Experimentally, RbBr (Fm-3m) at ambient pressure has a volume of 40.65 Å³/atom (diffraction). LDA gives rock salt RbBr (Fm-3m, no. 225) (P = 2 GPa) a V/N of 34 A^3/atom.

MACE-MPA-0 (machine-learned potential) predicts that Pt2PdNiSi4 (Pm, no. 6) (biaxial ε∥ = -1.5%, (001) plane) has a V/N of 14 A^3/atom.

LDA predicts that WReTe4 (P-6m2, no. 187) (P = 3 GPa) has a mean density of states in a window of roughly ±0.2 eV centred on EF of 0.589 states/eV per atom.

GGA-PBE predicts that LaGdCu2O4 (C2/m, no. 12) (remark: doubtful) has an effective mass of electrons of 9.18 m₀.

MACE-MPA-0 (machine-learned potential) predicts that ordered Ba0.5Sr0.5PbO3 (P4mm, no. 99) has a V/N of 16 A^3/atom.

Measurements on InAs (P63mc) find a highest zone-centre phonon of 217.2 cm⁻¹ (nanostructure, 78 K, Raman scattering). PET-OMat-S+D3(BJ) (machine-learned potential) gives wurtzite InAs (P63mc) (-3% biaxial strain in the (0001) plane) (remark: without LO-TO splitting) a maximum zone-center phonon frequency (no LO-TO splitting) of 220 cm-1.

In experiments on Au (Fm-3m), the bulk modulus is 180 GPa (fcc). GGA-PBE predicts that fcc Au has a bulk modulus of 140 GPa.

GGA-PBE predicts that NiSnSe (P213) has a mean density of states in a window of roughly ±0.4 eV centred on EF of 0.369 states/eV per atom.

SCAN gives willemite-II Si3N4 (remark: doubtful: it includes the strain energy of another functional's geometry) a ΔE relative to P63/m of 98.71 meV/atom.

GGA-PBEsol gives ordered Ge2.5Si0.5N4 (Pm, no. 6) (uniaxial [010] strain of +1%) a unit-cell parameter a of 7.955 Å, a unit cell dimension b of 3.085 Å, a lattice constant c of 7.973 Å, a density of 4.926 g cm⁻³, a mean nearest-neighbor separation of 1.811 Å and a smallest first-neighbour distance of nitrogen of 1.738 Å.

GGA-PBE predicts that In2GaAl4P7 (Imm2, no. 44) (biaxial ε∥ = +1%, (001) plane) has an effective mass of electrons of 0.42 m₀.

MACE-MPA-0 (machine-learned potential) predicts that KScTi2O6 (Fm-3m, no. 225) has a bulk modulus of 182 GPa.